BaLaCo2O6 (P4/mmm) (+2% biaxial strain in the (001) plane) was studied in PBEsol, where its perpendicular strain ε$_⊥$ along the (001) normal equals -1.785 %.

monoclinic AlGa$_2$P$_2$Sb (Cm) was studied in PBE, where its average distance from the P site to its 4 nearest neighbors equals 2.410 angstrom.

monoclinic Hf$_2$N$_4$Si (Cc) was studied in PBEsol, where its computed E$_g$ (direct) equals 2.374 eV.

trigonal O$_8$SiSn$_2$Ti (P3m1) (under 2 GPa) was studied in PBEsol, where its mean atomic volume equals 23.8 Å³/atom.

hexagonal Li$_8$NiSb$_3$ (P6$_3$/mcm) was studied in PBE, where its lattice constant a equals 7.752 angstrom and its cell parameter along the c axis equals 8.089 angstrom.

Within PBEsol, CoPd3Ni2 (C2/m) (-1.5% uniaxial strain along [001]) is found to have a DOS within ~0.2 eV of E$_F$ of 1.241 states/eV per atom, a spin polarisation of the electronic states near the Fermi level of -75.39 % and a largest local spin magnetic moment μ$_{spin}$ of 1.912 Bohr magnetons.

trigonal HgTe$_4$Zn$_3$ (P3m1) was studied in r2SCAN, where its calculated density equals 6.226 g/cm³, its mean NN distance equals 2.672 angstrom, its lattice constant a equals 4.388 angstrom, its cell parameter along the c axis equals 14.51 angstrom and its average distance from the Te site to its 4 nearest neighbors equals 2.701 angstrom.

RbGaCuN2 (P-4m2) was studied in PET-OMat-S (machine-learned potential), where its mean atomic volume equals 17.9 Å³/atom.

CaCu5-type Co$_5$Gd was studied in LAK, where its net magnetization equals 2.55 μB/atom. In the lab, Co5Gd (P6/mmm) shows a saturation moment per atom of 0.217 μB.

8H-carborundum (P6$_3$mc) (starting from P63mc structure 1) was studied in HSEsol, where its computed E$_g$ (direct) equals 3.834 eV. As measured, SiC (3C, F-43m) has a smallest direct gap of 6.0 eV (298 K).

Within PBEsol, hexagonal S$_2$SnTa (P6$_3$/mmc) is found to have a mean atomic volume of 20.5 Å³/atom. Experimentally, it has a volume of 20.49 Å³/atom (diffraction).

An atomically thin sheet of aluminium nitride (ε$_{biax}$ = -1.6% in plane) was studied in PBE (remark: without LO-TO splitting), where its highest optical phonon frequency at Γ equals 923 cm^-1.

Within PBEsol+D3(BJ), rhombohedral BaO$_2$Sr (R$\bar{3}$m) ((0001) plane strained biaxially by -4.5%) is found to have an orientationally averaged effective hole mass (harmonic average) of 1.228 mₑ, a strain-induced change in total energy of 37.87 meV/atom and an average in-plane normal stress (+ tensile, − compressive) of -7.776 GPa.

Within optB88-vdW, ZrO2 (P42/nmc) (remark: without LO-TO splitting) is found to have a highest optical phonon frequency at Γ of 632 cm^-1. When it is measured, the highest zone-centre phonon is 648 cm⁻¹ (tetragonal, powder, Raman spectroscopy).

orthorhombic Au$_4$In$_3$Sn (Pmm2) ((010) plane strained biaxially by -3%) was studied in PBE, where its computed band-gap energy equals 0.00 eV.

Within TPSS, cubic gold dioxide (Fd$\bar{3}$m) (remark: doubtful) is found to have a DOS within ~0.4 eV of E$_F$ of 0.861 states/eV per atom.

LuVSi2 (Cmmm) was studied in PBE, where its mean atomic volume equals 16.8 Å³/atom.

Within PBE, an atomically thin sheet of CaCdCl$_4$ is found to have an electron affinity (EA) of 4.03 eV.

Within r2SCAN, orthorhombic MoW (Cmme) (+3% equibiaxial strain in (100), other strain components zero) is found to have a mean NN distance of 2.793 angstrom, a d$_{min}$(Mo–first shell) of 2.793 angstrom and a longest Mo bond length in the first coordination shell of 2.796 angstrom.

PtNi7Ge7Si (Cm) was studied in r2SCAN, where its mean atomic volume equals 13.5 Å³/atom.

Within PBEsol, hexagonal AgSn$_2$ (P6/mmm) (same cell size and shape as AgBi$_2$) is found to have a DOS within ~0.2 eV of E$_F$ of 0.507 states/eV per atom and an average Fermi velocity of 8.438 10⁵ m/s.

CsCl-type TaW was studied in LDA (remark: doubtful: it includes the strain energy of another functional's geometry), where its energy per atom referenced to the Cmmm structure equals -33.72 meV/atom.

trigonal Cu$_2$GaInO$_4$ (P$\bar{3}$m1) (same cell size and shape as Cu$_2$InAlO$_4$) was studied in PBEsol, where its G$_{VRH}$ equals 44.01 GPa, its E$_{VRH}$ equals 122.0 GPa, its C11 equals 223.8 GPa, its C12 equals 105.5 GPa and its C44 equals 18.13 GPa.

Within RPBE, KAgO (I4/mmm) is found to have a computed band-gap energy of 1.59 eV.

SnGeSe4 (P2/m) (+3% biaxial strain in the (100) plane, other dimensions held) was studied in LDA, where its average in-plane normal stress (+ tensile, − compressive) equals 4.063 GPa.

Within PBEsol, trigonal Fe$_2$Pt (P$\bar{3}$m1) is found to have a mean atomic volume of 13.0 Å³/atom.

Within PET-OMAD-S (machine-learned potential), trigonal GeSi (P3m1) is found to have a G$_{VRH}$ of 46.35 GPa, an E$_{VRH}$ of 115.5 GPa, a C11 of 141.8 GPa, a C12 of 49.34 GPa, a C13 of 34.33 GPa and a C33 of 163.9 GPa.

SnPb3S4 (Cmmm) was studied in LDA, where its softest optical mode frequency at q = 0 (negative if unstable) equals 46.55 cm^-1.

Within PBE, tetragonal Bi$_2$GaTl (P4/mmm) (under uniaxial strain of -1.6% in the [100] direction) is found to have a DOS within ~0.2 eV of E$_F$ of 0.475 states/eV per atom and a uniaxial normal stress (compression negative) of -0.281 GPa.

Within PBE, trigonal CdS$_2$Zn (P3m1) ((0001) plane strained biaxially by -1.2%) is found to have a lattice constant a of 3.954 angstrom, a cell parameter along the c axis of 6.671 angstrom, a calculated density of 4.447 g/cm³, a mean NN distance of 2.400 angstrom, a d$_{min}$(Zn–first shell) of 2.346 angstrom and a longest Zn bond length in the first coordination shell of 2.401 angstrom.

Within PBEsol, tetragonal yttrium orthoniobate (I$\bar{4}$m2) (under 4 GPa) is found to have a mean atomic volume of 14.2 Å³/atom. Experiment gives YNbO4 (C2/c) at ambient pressure a volume of 12.36 Å³/atom (diffraction).

Within PBE, tr3-calcium disilicide (remark: doubtful: it includes the strain energy of another functional's geometry) is found to have an enthalpy of formation of -0.38 eV per atom. Measurements on CaSi2 (C12, R-3m) find a formation enthalpy of -151 kJ/mol (298 K).